Y2CoRuO6 [P21/c] was studied in r2SCAN+U, where its 2p-projected electron count per O site in the occupied bands equals 5.0 and its DOS-weighted average of E − E$_{VBM}$ over occupied O 2p states equals -4.15 eV. Within DFT (r2SCAN), Ti$_{2}$Mn$_{2}$RhIrGe$_{2}$ [#115] is found to have a ΔE$_{f}$ of -0.5 eV per atom. Within DFT (r2SCAN), Pd2RhSrB [No. 123] is found to have an electronic DOS at the Fermi energy of 0.20 per eV per atom. InTaSe$_{2}$ [#187] was studied in DFT (r2SCAN), where its unsigned quadrupole coupling constant (QCC) of Ta equals 824 MHz, its highest Ta NQR frequency equals 177 MHz, its electric field gradient V$_{zz}$ at Se equals 0.48 ×10²¹ V/m² and its EFG asymmetry parameter η at the Se site equals 0.00. Rh$_{2}$CrSn [#139] was studied in DFT (r2SCAN), where its electronic DOS at the Fermi energy equals 0.53 per eV per atom. Within DFT (r2SCAN), Ta$_{2}$SnB [#194] is found to have a Re ε$_{r}$ at 633 nm wavelength of 2.0 and an imaginary permittivity ε″ at 633 nm of 13. 4H-SrMnO$_{3}$ was studied in GW (G0W0@r2SCAN), where its calculated electronic band gap equals 3.6 eV. As measured, SrMnO3 (4H hexagonal perovskite, P63/mmc) has a band gap of 2.5 eV (film, UV-Vis transmission). Within DFT (r2SCAN), BaAg$_{6}$Si$_{2}$ [#123] is found to have a ρλ along the worst axis of 17.9 ×10⁻¹⁶ Ω m². Within DFT (r2SCAN), LaP$_{3}$O$_{9}$ [#20] is found to have an electron effective mass along the c axis of 6.5 m_0. CsLiFe$_{2}$Br$_{8}$ [#12] was studied in r2SCAN+U+rVV10 shifted to the HSE06 gap, where its direct-transition absorption onset at α = 1 × 10⁴ cm⁻¹ equals 2.95 eV, its calculated onset energy in excess of the band gap E$_{g}$ equals 0.09 eV, its direct-transition absorption onset at α = 10 × 10⁴ cm⁻¹ equals 3.20 eV, its α$_{direct}$ at λ = 589 nm equals 0.00 per μm and its ideal solar conversion efficiency of a 0.5 micron thick PV cell without phonon-assisted absorption equals 5.0 %. WIr$_{2}$Al$_{8}$ [#71] was studied in DFT (r2SCAN), where its bulk modulus equals 164 GPa. Within r2SCAN shifted to the HSE06 gap, BaAg$_{6}$F$_{12}$ [#166] is found to have a direct-transition absorption onset at α = 10 × 10⁴ cm⁻¹ of 0.58 eV and an ideal solar conversion efficiency of a 0.5 micron thick PV cell without phonon-assisted absorption of 14.9 %. La$_{2}$Au$_{4}$Ga$_{3}$Ge [#115] was studied in DFT (r2SCAN), where its reflectance at 450 nm equals 49 %, its reflectance at 550 nm equals 57 %, its reflectance at 633 nm equals 60 % and its reflectance at 650 nm equals 59 %. Sr$_{2}$Pt$_{6}$AlB [#166] was studied in DFT (r2SCAN), where its electronic DOS at the Fermi energy equals 0.32 per eV per atom. Within DFT (r2SCAN), AuIrS$_{4}$ [#10] is found to have a density-of-states mass of conduction electrons of 2.0 m_0, an effective density of states at the conduction band edge at room temperature of 7.3e+19 per cm³, an energy separation to the next conduction band of 1.00 eV, a hole effective mass of 0.78 m_0, a m$_{h}$* (DOS) of 0.89 m_0 and an effective valence band density of states (300 K) of 2.1e+19 per cm³. Within DFT (r2SCAN), Sr$_{4}$LaAg$_{5}$ [#123] is found to have a ΔE$_{f}$ of -0.2 eV per atom. Within hybrid DFT (HSE06), ordered Ta$_{0.5}$Nb$_{0.5}$O$_{2}$ [#13] is found to have a calculated minimum direct band gap of 0.49 eV, a calculated band gap with SOC of 0.14 eV and a calculated smallest direct gap including spin–orbit coupling (SOC) of 0.48 eV. Sc$_{4}$CoNi$_{2}$Pd [#166] was studied in DFT (r2SCAN), where its mean atoms-in-molecules (AIM) basin volume for Sc equals 10.8 Å3, its mean atoms-in-molecules (AIM) basin volume for Co equals 20.7 Å3, its mean atoms-in-molecules (AIM) basin volume for Ni equals 20.6 Å3 and its mean atoms-in-molecules (AIM) basin volume for Pd equals 24.7 Å3. Within DFT (r2SCAN), PtAuGa2 [Pmc21] is found to have a density of states at the Fermi level with spin-orbit coupling of 0.26 per eV per atom. Within DFT (r2SCAN), GdCl3 [P63/m] is found to have an electric field gradient V$_{zz}$ at Gd of -7.02 ×10²¹ V/m², an EFG asymmetry parameter η at the Gd site of 0.00, an unsigned quadrupole coupling constant (QCC) of Gd of 216 MHz, a highest Gd NQR frequency of 108 MHz, an electric field gradient V$_{zz}$ at Cl of -5.40 ×10²¹ V/m² and an EFG asymmetry parameter η at the Cl site of 0.40. Within DFT (r2SCAN), Y$_{2}$Co$_{3}$ [#71] is found to have an elastic constant C$_{44}$ of 20.0 GPa, an elastic constant C$_{55}$ of 34.2 GPa and an elastic constant C$_{66}$ of 47.3 GPa. Within DFT (r2SCAN), the 189Os Mössbauer spectrum of Rb$_{2}$KOsO$_{4}$ [#139] is found to have an osmium isomer shift δ$_{IS}$ (rel. to Ir-189 source) of -3.04 mm/s. Within DFT (r2SCAN), MgIr$_{2}$Ge$_{2}$ [#129] is found to have a mean atoms-in-molecules (AIM) basin volume for Mg of 6.7 Å3, a mean atoms-in-molecules (AIM) basin volume for Ir of 24.1 Å3 and a mean atoms-in-molecules (AIM) basin volume for Ge of 15.0 Å3. Within DFT (r2SCAN), Tl$_{2}$CrO$_{4}$ [#62] is found to have an electron effective mass along b of 1.9 m_0, an electron mass parallel to the a-axis of 4.1 m_0 and an electron effective mass along the c axis of 12 m_0.